r2SCAN+D3(BJ) gives Br substituting for S (site 2 of 4) in Al2SeS [P3m1] (1 in 12) a unit-cell edge length a of 3.647 Å, a c lattice constant of 32.34 Å, a mean distance between the dopant and its 3 nearest neighbours of 2.645 Å and a per-atom volume change ΔV/V$_0$ of 0.232 %. GLLB-SC predicts that Ge$_8$S$_4$TeSe$_3$ [No. 8] has an electron effective mass m* of 0.31 m_e. PBE gives a neutral Ti vacancy in TiCuAl4 [I-4m2] (24-atom cell, from the pure elements) a formation energy of 1.6 eV. LDA gives the (10$\bar{1}$0) surface of mercury sulfide (HgS) [No. 186] (11.0 Å thin film) an IP of 5.7 eV. Experiment gives HgS (phase not stated) an ionisation energy of 5.9 eV (photoelectric threshold). PBE predicts that SnGe$_2$Te$_3$ [No. 8] has a unit-cell edge length a of 7.766 Å, a b lattice parameter of 4.312 Å and a c lattice constant of 10.65 Å. r²SCAN gives AlGa$_2$InP$_4$ [No. 38] a unit-cell edge length a of 3.934 Å, a b lattice parameter of 7.876 Å, a c lattice constant of 22.32 Å, a calculated density of 3.892 g/cm3, a mean nearest-neighbour (NN) spacing of 2.386 Å and an average distance between Ga and its 4 nearest neighbours of 2.380 Å. BLYP gives L12 AlZr$_3$(111) surface (10.1 Å thin film) (remark: doubtful: it includes the strain energy of another functional's geometry) a surface energy per unit area of 1.4 J m⁻². PBEsol gives Zn$_2$La(110) surface [No. 74] (3.9 Å thin film) a DOS within ~0.2 eV of E$_F$ of 1.305 states/eV per atom. revPBE predicts that ordered Ge$_{0.5}$Sn$_{0.5}$O$_2$(001) surface [No. 14] (5.1 Å thin film) (remark: doubtful: it includes the strain energy of another functional's geometry) has a surface energy per unit area of 1.0 J m⁻². PET-MAD-S 1.6 (machine-learned potential) predicts that the (101) surface of φ-AgIn2 [I4/mcm] (13.4 Å film) has a surface energy per unit area of 0.6 J m⁻². PBEsol predicts that silver bismuth sulfide (AgBiS$_2$) [No. 166] has a unit-cell edge length a of 3.989 Å and a c lattice constant of 18.48 Å. Experimentally, it has a = 4.07, c = 19.06 Å (β, matildite). PBEsol predicts that Cu substituting for Zn (site 1 of 2) in MgZn2S3 [R3m] (1 in 8) has a ΔE$_{sub}$ of 1.8 eV. PBEsol predicts that ordered Sc$_{0.5}$Al$_{0.5}$N(11$\bar{2}$0) surface [No. 156] (5.0 Å thin film) has an IP of 4.4 eV. PBE predicts that SnSi [F-43m] has an arithmetic mean of the Voigt and Reuss shear moduli of 37.34 GPa, a Young's modulus (Voigt–Reuss–Hill average) of 91.47 GPa, a ΔE$_{mix}$ vs. Fd$\bar{3}$m Si and Fd$\bar{3}$m Sn of 150.5 meV per atom, a Hill-averaged Poisson ratio of 0.225, an isotropic aggregate V$_P$ of 4.911 km/s and a polycrystalline transverse sound velocity of 2.926 km/s. AM05 predicts that PbGe(11$\bar{2}$0) surface [No. 156] (5.8 Å thin film) (remark: doubtful: it includes the strain energy of another functional's geometry) has a surface energy per unit area of 0.3 J m⁻². PBE predicts that a (100)-cut slab of indium bismuthide (InBi) (roughly 7 Å in thickness, outermost Bi sites occupied by P) has an electron affinity χ of 4.3 eV. LDA gives a 2D form of γ-gallium selenide (1-layer) a cleavage energy E$_{cl}$ of 0.1 J m⁻². PBEsol predicts that neutral antisite Cu on the Se sublattice (next to 1 Cu and 3 In) in In$_5$CuSe$_8$ [No. 216] (28-site supercell, all Δμ = 0 relative to the elemental phases) has a formation energy of 2.9 eV. HSEsol gives a neutral O vacancy in ilmenite-type zinc metatitanate (40 atoms per supercell) a calculated HOMO-LUMO gap of 2.250 eV. PBEsol gives the (010) surface of HfSnO4 [P21/m] (7.0 Å film) an IP of 7.2 eV. PBE predicts that a (10-10) film of ZnS (about 10 Å thick, with Te for the outermost S) has an IP of 4.4 eV. PBE gives CrScC$_2$ [No. 194] a ΔE$_f$ of -0.4 eV per atom. PET-OMat-S+D3(BJ) (machine-learned potential) gives InAl2As2Sb [Imm2] a Debye characteristic temperature from elastic data of 275.3 K. r²SCAN gives cadmium diphosphide (CdP$_2$) [No. 98] a unit-cell edge length a of 7.754 Å and a c lattice constant of 4.482 Å. Experimentally, it has a = 7.683, c = 4.46 Å (X-ray diffraction).